DFT results

DFT-PBE predicts that Na2MgPb [P63/mmc] has an atomic volume of 29.5 Å³/atom. In experiments on it, the volume is 28.75 Å³/atom (293 K, diffraction).
DFT-PBEsol gives the (001) surface of NiPd3 [C2/c] (8.8-Å-thick slab) a mean nearest-neighbor separation of 2.588 Å, a slab thickness between the outermost nuclei of 6.717 Å and a shortest interatomic distance of 2.528 Å.
DFT-PBE predicts that the (010) surface of Si4C3Ge [Cm] (6.4-Å-thick slab) has an ionisation energy of 4.88 eV.
DFT-PBEsol gives the (100) surface of MoTa [Cmmm] (9.7-Å-thick slab) (remark: doubtful: it includes the strain energy of another functional's geometry) an E_surf of 3.53 J/m^2.
DFT (LDA) predicts that Mo4ZrHf [F-43m] has a mean density of states in a window of roughly ±0.4 eV centred on EF of 0.605 states/eV per atom.
PBE+D3(BJ) predicts that a free-standing 2D crystal of Bi4S3Se3 [C2/m] (1-layer slab) has a cleaving energy of 0.36 J/m^2.
PET-OMat-S (machine-learned potential) gives Pb4S3Se [R-3m] an atomic volume of 27.8 Å³/atom.
SevenNet-l3i5+D3(BJ) (machine-learned potential) predicts that a free-standing 2D crystal of ZrHfS4 [P2/m] (1-layer slab) has a cleaving energy of 0.38 J/m^2.
DFT-PBE predicts that a (001) film of WMo (about 9 Å thick ({110} on the underlying cubic axes)) has an a-axis length of 3.169 Å, a b of 4.486 Å, a mean nearest-neighbor separation of 2.679 Å and a vertical height h between the lowest and highest atoms of 6.627 Å.
PBE+D3(BJ) gives a sheet of tetragonal FeTe [P4/nmm] (3 layers) a magnetic moment of 1.01 μB per atom.
DFT-PBE predicts that InAlSc2N4 [Pmm2] (remark: doubtful) has a hole conductivity effective mass (directional harmonic mean) of 0.610 m_e.
DFT-r2SCAN predicts that SnMnSbAsO8 [Cm] has a largest atomic spin magnetic moment of 4.456 μ_B.
PET-OMAD-S (machine-learned potential) gives Zn4Mg2S3Te3 [Cm] a Voigt–Reuss–Hill shear modulus of 20.43 GPa, an E_VRH of 54.27 GPa, a highest zone-center phonon frequency of the computed cell of 353.1 cm^-1, a ΔH_mix relative to Mg2STe (P3m1) and Zn2STe (P3m1) of 6.730 meV atom⁻¹, a Poisson's ratio (Hill) of 0.328 and an isotropic aggregate VP of 4.258 km s⁻¹.
DFT-r2SCAN gives indium substituting for silicon in GeSi2O6 [C2] (sublattice concentration 1/8) (remark: doubtful: it includes the strain energy of another functional's geometry) an energy of substitution of 7.53 eV.
DFT-PBE gives Zn2Cd3SSe2Te2 [Cm] a formation enthalpy of -0.55 eV per atom.
PBE+D3(BJ) predicts that a free-standing 2D crystal of ZrHfSe4 [C2/m] (3-layer stack) has an electron affinity χ of 5.19 eV.